First-principles data

When ordered AlAs₀.₅Sb₀.₅ (P-4m2, #115) (+2.4% uniaxial strain along [001]) is calculated with PBEsol, the cell parameter a is 4.157 angstrom, the unit-cell edge length c is 6.068 angstrom, the ρ is 3.969 g/cc, the mean nearest-neighbour distance is 2.541 angstrom, the minimum first-shell coordination distance d_min of As is 2.508 angstrom and the first-shell As bond distance (max.) is 2.508 angstrom.
We ran PBEsol on AlNb₂C MAX phase (at 2 GPa) and found that its cell parameter a is 3.080 angstrom, its unit-cell edge length c is 13.80 angstrom, its ρ is 6.587 g/cc, its mean nearest-neighbour distance is 2.333 angstrom, its minimum first-shell coordination distance d_min of C is 2.164 angstrom and its first-shell C bond distance (max.) is 2.164 angstrom. Experiment gives AlNb2C (MAX phase, P63/mmc) at ambient pressure a = 3.1, c = 13.8 Å. Experiment gives AlNb2C (P63/mmc) at ambient pressure a density of 6.44 g/cm³ (ceramic).
When ordered AlP₀.₅Sb₀.₅ (P3m1, #156) (at 2 GPa) is calculated with PBEsol, the cell parameter a is 4.054 angstrom, the unit-cell edge length c is 6.713 angstrom, the ρ is 3.592 g/cc, the mean nearest-neighbour distance is 2.430 angstrom, the minimum first-shell coordination distance d_min of Al is 2.359 angstrom and the first-shell Al bond distance (max.) is 2.637 angstrom.
When PdIn (Pm-3m) is calculated with PBEsol, the cell parameter a is 3.247 angstrom, the ρ is 10.74 g/cc and the mean nearest-neighbour distance is 2.812 angstrom. Experiment gives PdIn (Pm-3m) a = 3.22 Å (CsCl type).
We ran r²SCAN on hexagonal diamond elemental silicon (+2% biaxial strain in the (0001) plane) and found that its cell parameter a is 3.906 angstrom, its unit-cell edge length c is 6.299 angstrom, its ρ is 2.241 g/cc, its mean nearest-neighbour distance is 2.375 angstrom, its minimum first-shell coordination distance d_min of Si is 2.375 angstrom and its first-shell Si bond distance (max.) is 2.385 angstrom. When unstrained Si (Si(IV), hexagonal hP4, P63/mmc) is measured, a = 3.8, c = 6.28 Å (293 K, metastable phase). When unstrained Si (diamond, Fd-3m) is measured, the density is 2.32 g/cm³ (293 K).
We ran PBEsol on alpha-elemental tin (at 2 GPa) and found that its cell parameter a is 6.448 angstrom, its ρ is 5.881 g/cc, its mean nearest-neighbour distance is 2.792 angstrom, its minimum first-shell coordination distance d_min of Sn is 2.792 angstrom, its first-shell Sn bond distance (max.) is 2.792 angstrom and its relative volume change is -4.216 %. In the lab, Sn (Fd-3m) at ambient pressure shows a = 6.489 Å (298 K, semiconducting form). In the lab, Sn (grey, cubic, Fd-3m) at ambient pressure shows a density of 5.8 g/cm³ (298 K).
When tetragonal lead(II) titanate is calculated with r²SCAN, the cell parameter a is 3.867 angstrom, the ρ is 7.713 g/cc and the mean nearest-neighbour distance is 1.994 angstrom. In the lab, PbTiO3 (P4mm) shows a = 3.896, c = 4.136 Å (tetragonal perovskite type) and a density of 7.9 g/cm³ (single crystal).
We ran r²SCAN on α-germanium(II) telluride (R3m, #160) (-1.6% biaxial strain in the (0001) plane) and found that its cell parameter a is 4.120 angstrom, its unit-cell edge length c is 11.24 angstrom, its ρ is 6.038 g/cc, its mean nearest-neighbour distance is 2.793 angstrom, its minimum first-shell coordination distance d_min of Ge is 2.793 angstrom and its first-shell Ge bond distance (max.) is 3.297 angstrom. Experimentally, unstrained GeTe (R3m) has a = 4.173, c = 10.691 Å (300 K, diffraction) and a density of 6.19 g/cm³ (298 K).
We ran PBEsol on α-lithium aluminium oxide (at 1.5 GPa) and found that its cell parameter a is 2.798 angstrom, its unit-cell edge length c is 14.13 angstrom, its ρ is 3.429 g/cc, its mean nearest-neighbour distance is 1.958 angstrom, its minimum first-shell coordination distance d_min of O is 1.913 angstrom and its first-shell O bond distance (max.) is 2.093 angstrom. As measured, LiAlO2 (α, NaHF2 type, R-3m) at ambient pressure has a = 2.801, c = 14.214 Å. As measured, LiAlO2 (α, R-3m) at ambient pressure has a density of 3.4 g/cm³ (theoretical density).
When GaSc₂N₃ (I4/mmm, #139) is calculated with PBEsol, the cell parameter a is 3.121 angstrom, the unit-cell edge length c is 13.14 angstrom, the ρ is 5.233 g/cc, the mean nearest-neighbour distance is 2.151 angstrom, the minimum first-shell coordination distance d_min of Sc is 2.146 angstrom and the first-shell Sc bond distance (max.) is 2.265 angstrom.
We ran PBEsol on potassium lanthanum sulfide (R-3m, #166) and found that its cell parameter a is 4.242 angstrom, its unit-cell edge length c is 21.70 angstrom, its ρ is 3.567 g/cc, its mean nearest-neighbour distance is 2.966 angstrom, its minimum first-shell coordination distance d_min of K is 3.228 angstrom and its first-shell K bond distance (max.) is 3.228 angstrom. As measured, it has a = 4.264 Å (α-NaFeO2 type, X-ray diffraction).
We ran PBEsol on cadmium(II) telluride and found that its cell parameter a is 6.493 angstrom, its ρ is 5.825 g/cc, its mean nearest-neighbour distance is 2.811 angstrom and its mean Cd–neighbor distance (4 nearest neighbors) is 2.811 angstrom. In the lab, it shows a = 6.48 Å (β, cubic) and a density of 5.86 g/cm³ (cubic).